InAl3N3Sb in Pm, on the lattice of InAl3N3As | HSE06 | computed energy band gap 0.0 eV
TiVGe in I4/mmm, +1% uniaxial strain along [100] | LDA | density of states N(E) averaged over approximately E_F ± 0.2 eV 0.600 states/eV per atom
HfAgSn2 intermetallic in P4/mmm | r2SCAN | basal-plane ρλ 11.73 10⁻¹⁶ Ω m² | product of resistivity and electron mean free path along the c direction 13.35 10⁻¹⁶ Ω m²
Fr2NaTlF6 (francium sodium thallium fluoride) in Fm-3m | PBEsol | polycrystalline shear modulus in the Voigt-Reuss-Hill approximation 18.41 GPa | Young's modulus E in the Hill approximation 47.25 GPa | single-crystal elastic constant C11 59.54 GPa | single-crystal elastic constant C12 24.70 GPa | single-crystal elastic constant C44 19.11 GPa
RbYTe2 in P63/mmc | r2SCAN | lattice parameter along the a axis 4.514 Å | unit-cell edge length c 17.06 Å | calculated density 4.738 g/cm^3 | mean distance to the closest neighbouring atom 3.249 Å [lab value: a = 4.43, c = 17.29 Å]
ordered Mo2Si0.25Ge0.75 in P422 | r2SCAN-L | cell volume per atom 15 Å³/atom
CsBiS2 (cesium bismuth sulfide) in R3m | HSE06 | computed energy band gap 1.9 eV [lab value: CsBiS2 (γ): band gap = 1.1 eV]
Al4NP3 in P3m1 | GFN1-xTB (tight binding) | single-crystal elastic constant C44 27.96 GPa | ν_H 0.306 | Vickers hardness H_V from an empirical formula 4.887 GPa | longitudinal wave speed c_L in a polycrystal 7.094 km/s | shear sound speed (polycrystalline) 3.752 km/s | Θ_D (elastic) 464.7 K
Pt5Al intermetallic in P4/mmm | PBEsol | bulk modulus K 258 GPa
ordered Mg0.5Zn0.5RhN in P4/mmm | PET-OMAD-S (machine-learned potential) | single-crystal elastic constant C44 62.19 GPa | ν_H 0.301 | longitudinal wave speed c_L in a polycrystal 6.113 km/s | shear sound speed (polycrystalline) 3.261 km/s | Θ_D (elastic) 478.2 K
NaAgCdSiTe4 in I-4, constrained to the NaAgZnSiTe4 lattice | HISS (remark: without LO-TO splitting) | highest phonon wavenumber at q = 0 (without LO–TO splitting) 391 cm⁻¹
LaTaNi2Ge2 (lanthanum tantalum nickel germanide) in P-3m1 | MACE-MPA-0 (machine-learned potential) | bulk modulus K 115 GPa
rutile (titanium dioxide) | LDA | energy relative to anatase 10.41 meV/atom
half-Heusler ZrIrAs in F-43m | HSE06 | computed energy band gap 1.1 eV
ordered CuInS0.5TeSe0.5 in P1 | r2SCAN | electron effective mass 0.05 mₑ
Na2HfSeO6 in R-3 | HISS+SOC | computed energy band gap 5.3 eV